Compound & Space group & Theory & Remark & Calculated band-gap energy [eV] & experimental value \\
\hline
TlSbS2 & P21/c & DFT (r2SCAN) & - & 1.64 & TlSbS2 (P-1): band gap = 1.56 eV (300 K, indirect, reflectivity) \\
monoclinic NbTeBr$_{2}$Cl & P2/c & hybrid DFT (HSE06) & - & 1.63 & - \\
sodium hexafluorobismuthate & #148 & hybrid DFT (HSE06) & - & 5.30 & - \\
orthorhombic MgHgTe$_{2}$ & Pmc2$_{1}$ & hybrid DFT (HSE06) & - & 1.50 & - \\
orthorhombic Li$_{3}$GaP$_{2}$ & Cmce & hybrid DFT (HSE06) & - & 1.95 & band gap = 2.18 eV (powder, UV-Vis reflectance) \\
tetragonal KLaMn$_{2}$O$_{6}$ & P4/mmm & DFT (r2SCAN) & - & 0.74 & - \\
LiTl2LuF6 & Fm-3m & DD-RSH-CAM with spin-orbit coupling & - & 7.01 & - \\
KH4Cl5 & I41md & r2SCAN+rVV10 & - & 6.01 & - \\
tetragonal NaBi & P4/mmm & DFT (r2SCAN) & - & 0.00 & band gap = 0 eV (L1_0, a metal, no gap) \\
orthorhombic barium zirconium selenide (BaZrSe$_{3}$) & Cmcm & hybrid DFT (HSE06) & - & 0.90 & - \\
tetragonal holmium oxychloride (HoOCl) & P4/nmm & hybrid DFT (HSE06) & 4f levels left out & 6.49 & - \\
orthorhombic BiHgO$_{2}$I & Pbcn & hybrid DFT (HSE06) & - & 2.19 & - \\
tetragonal Na$_{2}$AgF$_{6}$ & P4$_{2}$/mnm & DFT (r2SCAN) & - & 0.52 & - \\
Sc2O(OH)2Br2·H2O & P-1 & r2SCAN+rVV10 & - & 4.40 & - \\
monoclinic Ag$_{3}$P$_{11}$ & Cm & DFT (r2SCAN) & - & 0.96 & - \\
CeCr2Si2C & P4/mmm & DFT (r2SCAN) & - & 0.00 & - \\
monoclinic Bi$_{4}$Al$_{3}$I$_{13}$ & Cm & hybrid DFT (HSE06) & - & 1.78 & - \\
orthorhombic Cs$_{2}$CuSbSe$_{4}$ & Fddd & hybrid DFT (HSE06) & - & 1.47 & - \\
β-trilithium phosphate & - & hybrid DFT (HSE06) & - & 7.99 & Li3PO4 (Pnma): optical gap = 8.16 eV (single crystal, 293 K, optical absorption edge at K = 100 cm-1) \\
orthorhombic MgSc$_{2}$O$_{4}$ & Imma & DFT (PBE) & - & 4.20 & - \\
tetragonal PdCuAu$_{2}$ & P4/nmm & DFT (r2SCAN) & - & 0.00 & - \\
rhombohedral Sr$_{3}$Tm$_{4}$O$_{9}$ & R3 & DFT (r2SCAN) & 4f levels left out & 4.19 & - \\
LiCuFeF6 & P2 & r2SCAN+U & - & 0.96 & - \\
cubic cadmium polonide (CdPo) & F$\bar{4}$3m & hybrid DFT (HSE06) & - & 0.18 & - \\
tetragonal SmAgSb$_{2}$ & P4/nmm & DFT (r2SCAN) & 4f levels left out & 0.00 & - \\
tetragonal zinc sulphate (ZnSO$_{4}$) & I$\bar{4}$ & an optimally tuned hybrid with spin-orbit coupling & - & 9.05 & - \\
cubic CsCu$_{2}$Sb & Fd$\bar{3}$m & HSEsol & - & 1.66 & - \\
Ba2Mn2SnAs4 & P-4m2 & hybrid DFT (HSE06) & - & 0.77 & - \\
tetragonal Cu$_{2}$GaAlSe$_{4}$ & I$\bar{4}$ & r2SCAN+rVV10 & - & 1.01 & CuAl0.5Ga0.5Se2 (alloy): band gap = 2.21 eV (single crystal, 10 K, from A exciton series, wavelength-modulated reflectivity) \\
Ta5Si2B & Ima2 & DFT (PBE) & - & 0.00 & - \\
rhombohedral V$_{2}$CH & R$\bar{3}$m & DFT (PBE) & - & 0.00 & - \\
orthorhombic H$_{6}$Si$_{2}$O & Cmc2$_{1}$ & hybrid DFT (HSE06) & - & 6.16 & - \\